First-principles data

When Ta2NbC3 (P-62c) is calculated with PBE (remark: doubtful: it includes the strain energy of another functional's geometry), the E_f is -0.12 eV atom⁻¹.
When Sr3Rh2S7 (I4/mmm) is calculated with optB88-vdW (remark: doubtful: it includes the strain energy of another functional's geometry), the E_f is -1.34 eV atom⁻¹.
We ran PBE on CuAgAl (Pmmm) (remark: doubtful: it includes the strain energy of another functional's geometry) and found that its E_f is 0.26 eV atom⁻¹.
We ran LAK on CsPt2Se3 (R-3m) and found that its E_f is -0.83 eV atom⁻¹.
We ran r²SCAN on AsNbO4 (Cmmm) (remark: doubtful: it includes the strain energy of another functional's geometry) and found that its E_f is -1.94 eV atom⁻¹.
When LiAgCu (Imma) is calculated with PBEsol, the E_f is 0.01 eV atom⁻¹.
When Mo2SSe2Te (P3m1) is calculated with vdW-DF-C09, the E_f is -0.63 eV atom⁻¹.
We ran LDA on La2ZrTiO7 (Cmc21) (remark: doubtful: it includes the strain energy of another functional's geometry) and found that its E_f is -3.70 eV atom⁻¹.
We ran LDA on HfNbN2 (P-6m2) (remark: doubtful: it includes the strain energy of another functional's geometry) and found that its E_f is -1.85 eV atom⁻¹.
When TaNbW2S8 (P-6m2) is calculated with r2SCAN+rVV10 (remark: doubtful: it includes the strain energy of another functional's geometry), the E_f is -1.10 eV atom⁻¹.
When TeGeO4 (Cmmm) is calculated with PBE+D3 (remark: doubtful: it includes the strain energy of another functional's geometry), the E_f is -1.00 eV atom⁻¹.
We ran revPBE on NbMo2 (P-3m1) and found that its E_f is 0.29 eV atom⁻¹.
We ran SevenNet-0 (machine-learned potential) on InNbO4 (Cmc21) and found that its E_f is -2.09 eV atom⁻¹.
We ran PET-OMat-S (machine-learned potential) on HgCdSSe (R3m) and found that its E_f is -0.40 eV atom⁻¹.
We ran PBEsol on CaMg2PBi (P3m1) and found that its E_f is -0.71 eV atom⁻¹.
When BaSrTiNbO6 (F-43m) is calculated with PBE (remark: doubtful: it includes the strain energy of another functional's geometry), the E_f is -2.99 eV atom⁻¹.
We ran LAK on ordered Si0.5Sn0.5 (P6_3mc) (remark: doubtful: it includes the strain energy of another functional's geometry) and found that its E_f is 0.21 eV atom⁻¹.
We ran PBE on Fe3Al3S4O4 (R3m) and found that its E_f is -1.14 eV atom⁻¹.
When Cd2MnB2O6 (P-1) is calculated with PBE+U, the E_f is -2.21 eV atom⁻¹.
We ran LDA on full-Heusler TiCo2Sn and found that its E_f is -0.45 eV atom⁻¹. Experimentally, it has a formation enthalpy of -154 kJ/mol, or -0.398 eV/atom (powder, 298 K, high-temperature direct synthesis calorimetry).
We ran LDA on TiIrSi4 (R-3m) (remark: doubtful: it includes the strain energy of another functional's geometry) and found that its E_f is -0.44 eV atom⁻¹.
When ordered In0.5Al1.5O3 (Pm) is calculated with rSCAN (remark: doubtful: it includes the strain energy of another functional's geometry), the E_f is -2.73 eV atom⁻¹.
When HfTiNb2Si8 (Imm2) is calculated with PBE (remark: doubtful: it includes the strain energy of another functional's geometry), the E_f is -0.46 eV atom⁻¹.
We ran PBEsol on Co3Ni5Ge2Si2 (P3m1) and found that its E_f is -0.41 eV atom⁻¹.